Simulation summary

formula	symmetry	case	method	remark	result	experiment
ordered In0.8Ga0.2Sb	No. 82	-	r²SCAN	-	D_calc 5.583 g/cm^3; average nearest-neighbor distance ⟨d_NN⟩ 2.750 Å; lattice constant a 10.23 Å; c-axis length 6.472 Å; mean distance d_avg of the 4 nearest atoms from the Sb site 2.803 Å	-
Nb8Re	No. 139	-	PBEsol	without LO-TO splitting	highest optical phonon frequency at Γ 219 1/cm	-
La2NiLiGe4	No. 38	-	PBEsol	-	mean atomic volume 19 Å^3/atom	-
Eu2CuAu3Pb4	No. 21	-	r²SCAN	-	average DOS within approximately ±0.2 eV of the Fermi level 0.652 states/eV per atom; spin polarization near E_F 51.79 %; largest local spin magnetic moment μ_spin 6.554 μB	-
TaNbRuCo3	No. 160	+2.4% biaxial strain in the (11-20) plane, other dimensions held	PBEsol	-	average DOS within approximately ±0.2 eV of the Fermi level 1.520 states/eV per atom; spin polarization near E_F -5.29 %; largest local spin magnetic moment μ_spin 0.418 μB; E_strained − E_unstrained 25.33 meV atom⁻¹; mean in-plane normal stress in the tension-positive convention 12.64 GPa	-
NiCr2TiSe6	R3	-	HSE06	-	largest local spin magnetic moment μ_spin 3.123 μB	-
ordered Ge0.6Sn0.4Se0.2Te0.8	No. 44	+2% biaxial strain in the (001) plane	PBEsol	-	mean atomic volume 28 Å^3/atom	-
SrTi3O7	P21/m	-1% uniaxial strain along [100]	PBEsol	-	mean atomic volume 12 Å^3/atom	-
YAgCuPb	No. 216	-	r²SCAN	-	C44 31.13 GPa; isotropic Poisson ratio (VRH) 0.402	-
Ru3Co4Sn2	P-3m1	on the lattice of Fe3Co4Sn2	HSE06	doubtful: this method may have relaxed the cell to another structure than the given one	average DOS within approximately ±0.2 eV of the Fermi level 0.385 states/eV per atom; spin polarization near E_F -40.73 %; largest local spin magnetic moment μ_spin 2.238 μB	-
B2NP	Pmma	-	rev-vdW-DF2	-	minimum optical phonon frequency ω_min at the Γ point (imaginary modes negative) 55.47 1/cm	-
Pb2MgNSb	No. 123	-	PET-OMat-S (machine-learned potential)	-	C44 32.00 GPa; isotropic Poisson ratio (VRH) 0.308; polycrystalline longitudinal elastic wave velocity v_l 3.417 km s⁻¹; transverse wave speed c_T in a polycrystalline solid 1.800 km s⁻¹; Debye temperature from elastic wave velocities 209.1 K	-
VIr3	No. 221	-	PBEsol	-	lattice constant a 3.795 Å; D_calc 19.07 g/cm^3; average nearest-neighbor distance ⟨d_NN⟩ 2.683 Å	a = 3.81 Å (diffraction)
Mg3CoAu2	P4/mmm	-	PET-OMat-S (machine-learned potential)	-	minimum optical phonon frequency ω_min at the Γ point (imaginary modes negative) 57.57 1/cm	-
MgTaNi2	No. 123	-	MS2	-	calculated bandgap energy 0.0 eV	-
KLiHgAs	R3m	-	LDA	-	E_f -0.4 eV/atom	-
W3Se2Te4	No. 156	+0.8% uniaxial strain along [1-100]	r²SCAN+rVV10	-	lattice constant a 3.477 Å; c-axis length 21.50 Å; D_calc 9.042 g/cm^3; average nearest-neighbor distance ⟨d_NN⟩ 2.664 Å; minimum first-shell distance around Se 2.569 Å; distance from selenium to the furthest atom in its first coordination sphere 2.577 Å	-
ordered Cd0.25Zn0.75O	No. 166	-2% biaxial strain in the (0001) plane	r²SCAN	-	lattice constant a 3.032 Å; c-axis length 31.16 Å; D_calc 7.481 g/cm^3; average nearest-neighbor distance ⟨d_NN⟩ 2.155 Å; minimum first-shell distance around Cd 2.322 Å; distance from cadmium to the furthest atom in its first coordination sphere 2.322 Å	-
Hf2SnS2Se4	No. 156	at 2 GPa	rev-vdW-DF2	doubtful: the gap is so narrow that the bands may be inverted	hole effective mass (harmonic mean over directions) 0.266 m0	-
ordered In0.5Al0.5S0.25Te0.75	No. 156	-	LDA	-	hole effective mass (harmonic mean over directions) 0.183 m0	-
In2MnHf2S6	No. 12	-	MACE-MPA-0 (machine-learned potential)	-	minimum optical phonon frequency ω_min at the Γ point (imaginary modes negative) 11.58 1/cm	-
Y2Pd2O5	No. 84	on the lattice of Y2Co2O5	HSE06	-	calculated minimum vertical band gap 3.503 eV	-
Hf5Mn4Cu	No. 123	+1.2% uniaxial strain along [110]	r²SCAN	-	average DOS within approximately ±0.2 eV of the Fermi level 0.861 states/eV per atom; spin polarization near E_F -45.12 %; largest local spin magnetic moment μ_spin 1.441 μB	-
ordered Ta0.25Nb0.75W0.5Mo1.5	No. 71	at 9 GPa	r²SCAN	-	distance from niobium to the furthest atom in its first coordination sphere 2.763 Å; volume strain ε_V -3.314 %	-